Calculated properties

At the HSE06@PBE level, ZrHfO4 (P-4m2) (+1% biaxial strain in the (001) plane) shows a theoretical minimum vertical band gap of 6.215 eV. According to GGA-PBE, PbGe2SiO8 (Cmmm) (on the lattice of SnGe2SiO8) has a theoretical minimum vertical band gap of 1.262 eV. At the GW (G₀W₀@PBEsol) level, the indium niobium oxide InNbO4 (Cmmm) (+3.6% biaxial strain in the (010) plane) shows a theoretical minimum vertical band gap of 3.085 eV. According to r²SCAN, cubic TiSrO3 (+2% uniaxial strain along [001]) has a theoretical minimum vertical band gap of 2.611 eV. In the lab, unstrained TiSrO3 (cubic perovskite, Pm-3m) shows a smallest direct gap of 3.77 eV (single crystal, 300 K, spectroscopic ellipsometry). According to HSE06@PBE, an isolated sheet of bismuth sulfide Bi2S3 (+6% uniaxial strain along a shortest lattice vector, other dimensions held) has a theoretical minimum vertical band gap of 1.903 eV. At the HSEsol level, ZrSiO4 (F-43m) shows a theoretical minimum vertical band gap of 6.508 eV. According to HSE, beta-quartz SiO2 (at 6 GPa) has a theoretical minimum vertical band gap of 7.574 eV. Experiment gives SiO2 (P42/mnm) at ambient pressure an optical gap of 8.75 eV (single crystal, 290 K, optical absorption threshold). At the MS2 level, ZrGeO4 (P-4m2) shows a theoretical minimum vertical band gap of 1.336 eV. According to GW (G₀W₀@LDA), CdI2-type HfS2 (+2.4% biaxial strain in the (0001) plane, other dimensions held) has a theoretical minimum vertical band gap of 2.905 eV. At the revPBE level, the scandium niobium oxide ScNbO4 (P-4m2) (at 20 GPa) shows a theoretical minimum vertical band gap of 2.329 eV. In experiments on ScNbO4 (P2/c), the optical gap is 4.8 eV (from a fit with excitons, not a Tauc plot, at room temperature, by diffuse reflectance, on a powder). At the HSE level, ordered PbHf0.5Ti0.5O3 (Pmm2) shows a theoretical minimum vertical band gap of 3.626 eV. According to WC, the lanthanum scandium aluminum oxide La2ScAlO6 (P4/mmm) (at 7.5 GPa) has a theoretical minimum vertical band gap of 2.845 eV.